We ran PET-OMAD-S (machine-learned potential) on the magnesium cadmium fluoride MgCdF4 (Cmmm, No. 65) and found that its mean atomic volume is 13.1 Å3/atom.
We ran GGA-PBE on Hf5NbC3N3 (P3m1) (-0.5% biaxial strain in the (0001) plane) and found that its out-of-plane strain normal to (0001) is 0.339 %.
We ran MEAM (force field) on 4H-silicon carbide ((0001) in-plane biaxial strain of +2.25%) and found that its mean atomic volume is 10.8 Å3/atom. In the lab, unstrained SiC (R3m) shows a volume of 10.33 Å³/atom (diffraction).
When FePI (Pmn21, No. 31) (-2% [010] uniaxial strain) is calculated with GGA-PBEsol, the theoretical minimum direct energy gap is 0.778 eV.
We ran PET-OMAD-S (machine-learned potential) on the yttrium scandium gallium nitride YSc3Ga3N7 (R3m, No. 160) and found that its mean atomic volume is 10.8 Å3/atom.
We ran SCAN on nickel disilicide (Fm-3m, No. 225) and found that its mean atomic volume is 13.0 Å3/atom. Experimentally, it has a volume of 13.17 Å³/atom (diffraction).
When GeSiN2O (P21, No. 4) ((100) in-plane biaxial strain of +2.25%) is calculated with HSEsol, the theoretical band gap is 4.82 eV.
When the indium gallium aluminum arsenide InGa5Al2As8 (Cm, No. 8) is calculated with GGA-PBEsol, the formation energy is -0.31 eV per atom.
We ran SevenNet-l3i5 (machine-learned potential) on the calcium strontium tin selenide CaSrSn2Se6 (P4/mmm, No. 123) and found that its E − E(Imm2) is 247.1 meV per atom.
We ran LDA on platinum(IV) sulfide (P-3m1, No. 164) (+3% [1-100] uniaxial strain) (remark: without LO-TO splitting) and found that its maximum zone-center phonon frequency (no LO-TO splitting) is 336 cm-1. Measurements on PtS2 (P-3m1) find a highest zone-centre phonon of 343 cm⁻¹ (film, Raman).
When the tungsten molybdenum sulfide W3MoS8 (P-6m2, No. 187) ((0001) in-plane biaxial strain of -2.25%) is calculated with GFN1-xTB (tight binding), the strain-induced change in total energy is 12.79 meV per atom and the average in-plane stress (tensile positive) is -5.532 GPa.
When Ba2Sr2MoRuO8 (Amm2, No. 38) (+2% biaxial (001) strain at constant perpendicular cell length) is calculated with GGA-PBE, the strain-induced change in total energy is 11.17 meV per atom and the average in-plane stress (tensile positive) is 5.678 GPa.
We ran r²SCAN on MgSnGe2Sb4 (Cm, No. 8) (-1.5% [010] uniaxial strain) and found that its mean atomic volume is 26.3 Å3/atom.
We ran GGA-PBE on In3Cu5O4 (C2/m) and found that its mean atomic volume is 17.7 Å3/atom.
When GeSi2N4 (Imma) (-1.6% biaxial strain in the (001) plane) is calculated with GFN1-xTB (tight binding), the mean atomic volume is 9.2 Å3/atom.
When the Pt-Ag compound PtAg3 (Pm-3m, No. 221) is calculated with GGA-PBEsol, the elastic modulus C44 is 62.09 GPa, the Voigt-Reuss-Hill Poisson ratio ν_VRH is 0.378, the polycrystalline P-wave velocity is 3.938 km s⁻¹, the aggregate shear-wave velocity VS is 1.742 km s⁻¹ and the ΘD (elastic) is 231.8 K.